Simulation summary

1. LuNbO4 (space group P-4m2, tetragonal): SevenNet-l3i5 (machine-learned potential) volume per atom 11.3 Å³/atom
2. ordered GeS0.25Se1.75 (space group C2, monoclinic), biaxially strained by +0.5% in the (010) plane: HSE06@PBE theoretical band gap 2.61 eV
3. NaSr2SiI (space group P4mm, tetragonal), [100]–[001] shear strain: +6.75%: PBEsol ⟨d_NN⟩ 3.018 Å, shortest Sr–neighbor distance in the first coordination shell 3.058 Å, maximum first-shell bond length around strontium 3.437 Å
4. Ba2GaTaO6 (space group P4/mmm, tetragonal), biaxially strained by +2.4% in the (100) plane: MACE-MPA-0 (machine-learned potential) lowest optical-branch frequency at the BZ center (negative for an imaginary mode) -128.0 1/cm
5. In2Al3NP4 (space group Cm, monoclinic), biaxially strained by +2% in the (010) plane: PBEsol length of lattice vector a 13.16 Å, unit-cell edge length b 3.742 Å, cell length c 9.644 Å, calculated density 3.654 g/cm³, ⟨d_NN⟩ 2.279 Å, shortest N–neighbor distance in the first coordination shell 2.061 Å
6. ZnTe (space group P6_422, hexagonal): HSE06@PBE theoretical direct band gap 1.280 eV [measured: ZnTe (F-43m): band gap = 2.26 eV (298 K)]
7. SrPbTi2O6 (space group P4/mmm): LDA theoretical band gap 1.86 eV [measured: Pb0.5Sr0.5TiO3 (alloy): optical gap = 3.55 eV (film)]
8. rock-salt TiN: PET-OMat-S (machine-learned potential) volume per atom 9.6 Å³/atom [measured: volume = 9.49 Å³/atom (diffraction)]
9. Hg2AgF3 (space group P-3m1, trigonal): SevenNet-0 (machine-learned potential) volume per atom 16.0 Å³/atom
10. chalcopyrite LiInTe2 (space group I-42d, tetragonal): LDA volume per atom 31.6 Å³/atom
11. ordered MoS0.25Se1.75 (space group P3m1, trigonal), biaxially strained by -3.6% in the (0001) plane: GFN1-xTB (tight binding) (remark: doubtful: it relaxed to a cell whose proportions differ from the given one's by over 8%) strain-induced change in total energy 26.84 meV/atom, average in-plane stress (σ_xx + σ_yy)/2 (tensile > 0) -6.352 GPa
12. Ti2Nb2MoC5 (space group R-3m): r²SCAN+rVV10 D(E) averaged from about 0.2 eV below to about 0.2 eV above E_F 0.315 states/eV per atom
13. K4CuAlF8 (space group C2/m, monoclinic), biaxially strained by -3% in the (001) plane: PBEsol (remark: doubtful) strain-induced change in total energy 9.396 meV/atom
14. TiVW2N2 (space group C222_1, orthorhombic), biaxially strained by -3% in the (001) plane: r2SCAN volume per atom 11.1 Å³/atom
15. CSi7 (space group Pm, monoclinic), -3% [100] uniaxial strain: GFN1-xTB (tight binding) D(E) averaged from about 0.2 eV below to about 0.2 eV above E_F 0.039 states/eV per atom, strain-induced change in total energy 9.908 meV/atom, longitudinal stress in uniaxial tension (+) or compression (−) -5.561 GPa
16. ordered In0.5Al0.5N (space group P3m1, trigonal), +1% biaxial strain parallel to (0001), zero out-of-plane strain: LAK electron effective mass m* 0.19 m_0